GdIn3 (Pm-3m) by revPBE+D3 -> spin moment of Gd 7.01 μB
GdNi (Cmcm) by DFT (PBE) -> spin moment of Gd 6.97 μB, spin moment of Ni 0.03 μB; vs measured: ordered moment 0.11 μB (orthorhombic CrB type, for Ni, 25 K, Ni L2)
CsCl-type GdRh by r2SCAN meta-GGA -> spin moment of Gd 7.08 μB, spin moment of Rh 0.35 μB
GdPdBi (F-43m) by PBE+D3 -> spin moment of Gd 6.96 μB